{"formula": "Na2Si2O5", "sg": "#37", "case": "+1% (001) biaxial strain", "xc": "HSE06@PBE", "calculated band gap [eV]": 6.23}
{"formula": "InGaN2 (indium gallium nitride)", "sg": "#156", "case": "at a pressure of 6 GPa", "xc": "SevenNet-l3i5 (machine-learned potential)", "volume [Å³ per atom]": 13.3}
{"formula": "ZrWN2 (zirconium tungsten nitride)", "sg": "#187", "case": "under uniaxial strain of +3% in the [0001] direction", "xc": "PBE", "density of states within about 0.2 eV of the Fermi level [states/eV per atom]": 0.142, "energy relative to the unstrained cell [meV/atom]": 11.44, "uniaxial stress, positive in tension [GPa]": 11.51}
{"formula": "Zn4S3Te", "sg": "#8", "case": "-3% biaxial strain in (001), no Poisson relaxation", "xc": "PBEsol", "remark": "doubtful", "hole mass (harmonic mean over directions) [m_e]": 0.334}
{"formula": "MnCo4Ni3 intermetallic", "sg": "#115", "case": "under uniaxial strain of +1% in the [001] direction", "xc": "SevenNet-l3i5 (machine-learned potential)", "energy relative to the unstrained cell [meV/atom]": 0.541, "uniaxial stress, positive in tension [GPa]": 1.597}
{"formula": "RuRhAl2 intermetallic", "sg": "#123", "case": "under uniaxial strain of +1% in the [110] direction", "xc": "PBE", "volume [Å³ per atom]": 13.6}
{"formula": "NiSi (nickel silicide)", "sg": "#59", "case": "under uniaxial strain of -0.75% in the [100] direction", "expt.": "NiSi (Pnma): highest zone-centre phonon 398 cm⁻¹ (film, Raman scattering at room temperature)", "xc": "LDA", "remark": "without LO-TO splitting", "highest zone-center phonon frequency [cm⁻¹]": 429}
{"formula": "IrRhCu6 intermetallic", "sg": "#187", "xc": "vdW-DF-cx", "density of states within about 0.2 eV of the Fermi level [states/eV per atom]": 0.885}
{"formula": "AuAgCl2", "sg": "R3m", "xc": "PBEsol", "mean distance to the nearest neighbour [Å]": 2.545, "lattice constant a [Å]": 4.021, "lattice constant c [Å]": 19.83, "mean distance from the Cl site to its 4 nearest neighbours [Å]": 2.693}
{"formula": "BiCoO2S", "sg": "#99", "xc": "PBE", "remark": "doubtful", "volume [Å³ per atom]": 15.1}
{"formula": "ZrMoRu2N2 (zirconium molybdenum ruthenium nitride)", "sg": "#99", "xc": "LDA", "lattice constant a [Å]": 2.964, "lattice constant c [Å]": 8.395, "density [g/cm³]": 9.395, "mean distance to the nearest neighbour [Å]": 2.052}
{"formula": "hexagonal delafossite CuScO2", "case": "-1% (0001) biaxial strain", "xc": "rigid-ion Morse (force field)", "energy relative to the unstrained cell [meV/atom]": 2.196, "mean in-plane stress, positive in tension [GPa]": -2.816}